DFT results

We ran DFT (PBE) on Sn6Pb5Si in P1, triclinic and found that its density of states within about 0.4 eV of the Fermi energy is 0.238 states/eV per atom.

We ran rev-vdW-DF2 on GeSi8C3 in Cm, monoclinic (uniaxial strain ∥ [001]: +2%) and found that its density of states within about 0.4 eV of the Fermi energy is 0.131 states/eV per atom.

When LiCdC12 in P6/mmm, hexagonal is calculated with GFN1-xTB (tight binding), the density of states within about 0.4 eV of the Fermi energy is 0.104 states/eV per atom, the isotropic shear modulus μ (Hill approximation) is 67.43 GPa, the E_Hill is 169.0 GPa, the single-crystal elastic constant C11 is 681.9 GPa, the single-crystal elastic constant C12 is 188.8 GPa and the single-crystal elastic constant C13 is 2.44 GPa.

When RuCo4Si10 in C2/m (-0.75% uniaxial strain along [010]) is calculated with DFT (PBE), the density of states within about 0.4 eV of the Fermi energy is 0.351 states/eV per atom, the strain energy is 0.439 meV per atom and the uniaxial tensile stress (negative in compression) is -1.337 GPa.

When Cu12AlZnBi2 in P-6m2, hexagonal is calculated with BLYP, the density of states within about 0.4 eV of the Fermi energy is 0.302 states/eV per atom.

When B2 MnZn in Pm-3m, cubic (+1.6% biaxial strain in (001), no Poisson relaxation) is calculated with r2SCAN meta-GGA, the density of states within about 0.4 eV of the Fermi energy is 0.394 states/eV per atom, the maximum atom-resolved spin moment is 3.895 μB, the strain energy is 4.008 meV per atom and the mean biaxial stress (tension positive) is 2.801 GPa. As measured, unstrained Mn0.50Zn0.50 (alloy, β1, CsCl type, Pm-3m) has an ordered moment of 3.4 μB (for Mn, canted, total Mn moment, neutron diffraction).

When HfNbO4 in I41/a, tetragonal is calculated with DFT (PBEsol) (remark: doubtful), the density of states within about 0.4 eV of the Fermi energy is 0.628 states/eV per atom.

We ran optB88-vdW on Ti12In2TlSn in P-6m2 and found that its density of states within about 0.4 eV of the Fermi energy is 1.204 states/eV per atom.

We ran PW91 on W2VCrN4 in Pmm2, orthorhombic and found that its density of states within about 0.4 eV of the Fermi energy is 0.551 states/eV per atom.

When Al2B4N5Sb in Cm, monoclinic is calculated with r2SCAN meta-GGA (remark: doubtful: the cells may differ in a second way, such as a distortion that only some of them made, so their differences needn't come from the stated change), the density of states within about 0.4 eV of the Fermi energy is 0.080 states/eV per atom.

We ran rev-vdW-DF2 on MoSeO6 in Pmn21, orthorhombic (lattice parameters set to MoTeO6 values) (remark: doubtful) and found that its density of states within about 0.4 eV of the Fermi energy is 0.348 states/eV per atom.

We ran DFT (PBEsol) on RuFe2Pd in P4/mmm, tetragonal (8 GPa) (remark: doubtful) and found that its density of states within about 0.4 eV of the Fermi energy is 1.246 states/eV per atom and its maximum atom-resolved spin moment is 2.699 μB.

We ran DFT (PBEsol) on HfMo2TiO8 in P2/m (+1% uniaxial strain along [001]) and found that its density of states within about 0.4 eV of the Fermi energy is 0.448 states/eV per atom, its spin polarisation near the Fermi level is 73.14 %, its maximum atom-resolved spin moment is 0.952 μB, its strain energy is 0.509 meV per atom and its uniaxial tensile stress (negative in compression) is 1.228 GPa.

When Co3NiSi8 in Pmmm (+3% biaxial strain in the (001) plane) is calculated with DFT-LDA (remark: doubtful: the average over energy may be far from the value at the Fermi level itself, and can even change the other way), the density of states within about 0.4 eV of the Fermi energy is 0.291 states/eV per atom.

We ran DFT-LDA on indium(III) antimonide-IV in Cmcm, orthorhombic and found that its density of states within about 0.4 eV of the Fermi energy is 0.387 states/eV per atom, its isotropic shear modulus μ (Hill approximation) is 14.25 GPa, its E_Hill is 37.65 GPa, its Poisson's ratio from the Hill-averaged bulk and shear moduli is 0.321, its longitudinal wave speed cL in a polycrystal is 2.712 km s⁻¹ and its polycrystalline transverse sound velocity is 1.391 km s⁻¹. When InSb (F-43m) is measured, the shear modulus is 22.1 GPa (isotropic average of measured elastic constants), the Poisson's ratio is 0.298 (isotropic average of measured elastic constants), the longitudinal speed of sound is 3.4 km/s and the transverse speed of sound is 1.91 km/s (293 K). When InSb (zincblende, F-43m) is measured, the Young's modulus is 61.9 GPa (isotropic polycrystal average).

When NbW2MoSe8 in Pmm2, orthorhombic (uniaxial strain ∥ [001]: +1%) is calculated with GFN1-xTB (tight binding) (remark: doubtful: the average over energy may be far from the value at the Fermi level itself, and can even change the other way), the density of states within about 0.4 eV of the Fermi energy is 0.299 states/eV per atom.

When Mg14SnSb in Amm2, orthorhombic (-2.4% biaxial strain in (001), no Poisson relaxation) is calculated with DFT-LDA, the density of states within about 0.4 eV of the Fermi energy is 0.410 states/eV per atom.

We ran PBE+D3(BJ) on W3TiSe5Te3 in Pm, monoclinic and found that its density of states within about 0.4 eV of the Fermi energy is 0.401 states/eV per atom.

We ran DFT-LDA on Ge2As2Te5 in P3m1, trigonal (P3m1 ordered phase, 14% dissimilar pairs) and found that its density of states within about 0.4 eV of the Fermi energy is 0.296 states/eV per atom.

We ran DFT (PBE) on TiMn2 Laves phase and found that its density of states within about 0.4 eV of the Fermi energy is 1.318 states/eV per atom.

When simple cubic antimony (initial space group R-3m) is calculated with PBE+D3(BJ), the density of states within about 0.4 eV of the Fermi energy is 0.485 states/eV per atom.

We ran rev-vdW-DF2 on ZrSn3Se5Te3 in P3m1, trigonal (remark: doubtful: the average over energy may be far from the value at the Fermi level itself, and can even change the other way) and found that its density of states within about 0.4 eV of the Fermi energy is 0.360 states/eV per atom.

When Hf5P5O2 in C2/m is calculated with AM05, the density of states within about 0.4 eV of the Fermi energy is 0.227 states/eV per atom.

We ran DFT (PBEsol) on CoNi3Si8 in Pmmm, orthorhombic and found that its density of states within about 0.4 eV of the Fermi energy is 0.197 states/eV per atom.

When Sc2Os2O7 in Fd-3m, cubic is calculated with r2SCAN meta-GGA, the density of states within about 0.4 eV of the Fermi energy is 0.217 states/eV per atom, the spin polarisation near the Fermi level is -95.33 % and the maximum atom-resolved spin moment is 1.661 μB.

We ran r2SCAN meta-GGA on In4B4As3Sb5 in Pmm2, orthorhombic (uniaxial ε_[100] = +1.5%, ε⊥ = 0) and found that its density of states within about 0.4 eV of the Fermi energy is 0.145 states/eV per atom, its strain energy is 1.546 meV per atom and its uniaxial tensile stress (negative in compression) is 1.457 GPa.

We ran RPBE on La5Pb3 in P63/mcm and found that its density of states within about 0.4 eV of the Fermi energy is 1.067 states/eV per atom.

When Ru3PtNi8 in C2/m is calculated with DFT (PBE), the density of states within about 0.4 eV of the Fermi energy is 1.741 states/eV per atom.

We ran vdW-DF-C09 on Ru11Mo in Pmm2, orthorhombic (uniaxial strain ∥ [100]: +3%) and found that its density of states within about 0.4 eV of the Fermi energy is 0.880 states/eV per atom.

When Sn4Ge7Si in P3m1, trigonal (+1.6% biaxial strain in (0001), no Poisson relaxation) is calculated with r²SCAN+rVV10, the density of states within about 0.4 eV of the Fermi energy is 0.106 states/eV per atom.

We ran DFT (PBEsol) on Cr4GaSe8 in F-43m, cubic (lattice parameters set to Mo4GaSe8 values) and found that its density of states within about 0.4 eV of the Fermi energy is 0.343 states/eV per atom, its spin polarisation near the Fermi level is 64.23 % and its maximum atom-resolved spin moment is 2.547 μB.

When Hf3Ta2S6Se4 in P3m1, trigonal (+2.4% (0001) biaxial strain) is calculated with PBE+D3(BJ), the density of states within about 0.4 eV of the Fermi energy is 0.312 states/eV per atom, the strain energy is 11.98 meV per atom and the mean biaxial stress (tension positive) is 3.731 GPa.